First-principles data

With r2SCAN, we obtain for Pb substituting for In in Ni3In [P63/mmc] (1 in 6) a lattice parameter a of 5.307 Å, a c-axis length of 4.189 Å, a ⟨d⟩ from the doped site to its 12 NNs of 2.675 Å and a per-atom volume change ΔV/V0 of 0.870 %. Calculations on trigonal Y3PdNiCuAl3 [#143] with r2SCAN yield a lattice parameter a of 7.011 Å and a c-axis length of 4.019 Å. With HSE06, we obtain for triclinic Na2BSO4F3 [#2] a lattice parameter a of 6.668 Å, a lattice parameter b of 6.657 Å and a c-axis length of 6.693 Å. Measurements on Na2BSO4F3 (P-1) find a = 6.603, b = 6.633, c = 6.635 Å (powder X-ray diffraction, on the paper's own axes). With r2SCAN, we obtain for rhombohedral YAgSSe [#166] a lattice parameter a of 4.402 Å and a c-axis length of 33.40 Å. Calculations on Pb3Sn2S5 [C2/m] with HSE06 yield a lattice parameter a of 7.227 Å, a lattice parameter b of 4.170 Å, a c-axis length of 17.22 Å, a ρ of 6.585 g cm⁻³, a nearest-neighbor distance averaged over all atoms of 2.943 Å and a conventional-cell β of 98.04 degrees. Calculations on In substituting for Cd (site 1 of 7) in Cd7S6Se [R3m] (1 in 21) with r2SCAN yield a lattice parameter a of 4.195 Å, a c-axis length of 71.87 Å, a ⟨d⟩ from the doped site to its 4 NNs of 2.544 Å and a per-atom volume change ΔV/V0 of 0.884 %. With r2SCAN, we obtain for a Se-on-S substitution in spinel titanium disulfide (12.5% Se-doped) a lattice parameter a of 9.877 Å, a ⟨d⟩ from the doped site to its 3 NNs of 2.564 Å and a per-atom volume change ΔV/V0 of 1.967 %. With HSE06, we obtain for monoclinic BaYCuSe3 [#11] a lattice parameter a of 8.805 Å, a lattice parameter b of 4.161 Å, a c-axis length of 9.233 Å, a ρ of 5.363 g cm⁻³, a nearest-neighbor distance averaged over all atoms of 2.746 Å and a conventional-cell β of 105.4 degrees. With HSE06, we obtain for a Se-on-Mg substitution in anti-bixbyite magnesium nitride (1/24 substitution) a lattice parameter a of 9.968 Å, a ⟨d⟩ from the doped site to its 4 NNs of 2.266 Å and a per-atom volume change ΔV/V0 of 1.452 %. With r2SCAN, we obtain for La2Pt3SnSi4 [P-4m2] a lattice parameter a of 4.325 Å and a c-axis length of 10.23 Å. Calculations on monoclinic LaZnAl [#12] with r2SCAN yield a lattice parameter a of 10.73 Å, a lattice parameter b of 4.665 Å, a c-axis length of 7.680 Å, a ρ of 5.550 g cm⁻³, a nearest-neighbor distance averaged over all atoms of 2.822 Å and a conventional-cell β of 134.0 degrees. With r2SCAN, we obtain for cubic ScZrRh2 [#225] a lattice parameter a of 6.498 Å. Calculations on C15 TaCo2 with r2SCAN yield a lattice parameter a of 6.756 Å. In the lab, it shows a = 6.72 Å (β, C15 Cu2Mg type, high-temperature phase). With r2SCAN, we obtain for a Fe-on-vanadium substitution (site 4 of 4) in triclinic vanadium oxydifluoride (VOF2) [#1] (1/12 substitution) a lattice parameter a of 5.092 Å, a lattice parameter b of 5.119 Å, a c-axis length of 9.143 Å, a ⟨d⟩ from the doped site to its 6 NNs of 1.940 Å and a per-atom volume change ΔV/V0 of -0.229 %. Calculations on a Hf-on-Ca substitution (site 2 of 2) in orthorhombic CaPd3Si2 [#44] (1/6 substitution) with PBEsol yield a lattice parameter a of 7.167 Å, a lattice parameter b of 9.694 Å, a c-axis length of 5.603 Å, a ⟨d⟩ from the doped site to its 20 NNs of 3.298 Å and a per-atom volume change ΔV/V0 of -1.407 %. With r2SCAN, we obtain for tetragonal Ba2TaS2Se2 [#139] a lattice parameter a of 4.818 Å and a c-axis length of 16.46 Å. With PBEsol, we obtain for a Ca-on-K substitution in beta1-potassium hexafluorouranate(IV) (16.7% Ca-doped) a lattice parameter a of 6.431 Å, a c-axis length of 3.688 Å, a ⟨d⟩ from the doped site to its 9 NNs of 2.496 Å and a per-atom volume change ΔV/V0 of -3.316 %. With r2SCAN, we obtain for tetragonal Ti4Fe3Pd [#123] (remark: doubtful) a lattice parameter a of 4.284 Å and a c-axis length of 6.121 Å. With r2SCAN, we obtain for a Mn-on-Fe substitution in CuAl2-type iron digermanide (1/8 substitution) a lattice parameter a of 5.934 Å, a c-axis length of 4.925 Å, a ⟨d⟩ from the doped site to its 10 NNs of 2.551 Å and a per-atom volume change ΔV/V0 of 0.692 %. Calculations on orthorhombic tricopper silicide (Cu3Si) [#59] with PBEsol yield a lattice parameter a of 4.077 Å, a lattice parameter b of 5.117 Å and a c-axis length of 4.424 Å. With r2SCAN, we obtain for an ultrathin sheet of Hf3Ti2S4Se6 a lattice parameter a of 3.648 Å, a lattice parameter b of 15.87 Å and a thickness between the outermost atoms of 3.207 Å. With r2SCAN, we obtain for a Mg-on-Cu substitution in theta-Al2Cu (6.25% Mg-doped) a lattice parameter a of 6.058 Å, a c-axis length of 4.791 Å, a ⟨d⟩ from the doped site to its 10 NNs of 2.653 Å and a per-atom volume change ΔV/V0 of 1.781 %. With r2SCAN, we obtain for a Rb-on-K substitution in rhombohedral FrKCl2 [#166] (1/7 substitution) a lattice parameter a of 4.722 Å, a c-axis length of 23.79 Å, a ⟨d⟩ from the doped site to its 6 NNs of 3.302 Å and a per-atom volume change ΔV/V0 of 1.076 %. Calculations on a Sb-on-Mg substitution in monoclinic MgZn2Te3 [#4] (1/4 substitution) with r2SCAN yield a lattice parameter a of 6.332 Å, a lattice parameter b of 6.209 Å, a c-axis length of 9.838 Å, a ⟨d⟩ from the doped site to its 4 NNs of 3.069 Å and a per-atom volume change ΔV/V0 of 1.504 %. With r2SCAN, we obtain for an O-on-N substitution in tetragonal Ba2RhBiN [#123] (1/6 substitution) a lattice parameter a of 6.117 Å, a c-axis length of 3.760 Å, a ⟨d⟩ from the doped site to its 2 NNs of 1.996 Å and a per-atom volume change ΔV/V0 of -0.082 %. With r2SCAN+D3(BJ), we obtain for Mo2SSe3 [P3m1] a lattice parameter a of 3.268 Å and a c-axis length of 12.83 Å. With r2SCAN, we obtain for monoclinic Y3Pd2Si3 [#11] a lattice parameter a of 4.256 Å, a lattice parameter b of 14.19 Å and a c-axis length of 5.622 Å. Calculations on Y5Ni2As [Fmmm] with r2SCAN yield a lattice parameter a of 10.66 Å, a lattice parameter b of 10.66 Å and a c-axis length of 12.97 Å. With r2SCAN, we obtain for monoclinic Hf4TiCrC4 [#12] a lattice parameter a of 15.21 Å, a lattice parameter b of 3.183 Å and a c-axis length of 5.575 Å. With r2SCAN, we obtain for AgAl [C2/m] a lattice parameter a of 9.522 Å, a lattice parameter b of 3.935 Å, a c-axis length of 8.192 Å, a ρ of 6.798 g cm⁻³, a nearest-neighbor distance averaged over all atoms of 2.698 Å and a conventional-cell β of 120.9 degrees. With r2SCAN, we obtain for HfGe5N8 [R-3m] a lattice parameter a of 5.934 Å and a c-axis length of 14.55 Å. With r2SCAN, we obtain for ScPt9Sn2 [P4/mmm] a lattice parameter a of 4.007 Å and a c-axis length of 12.04 Å.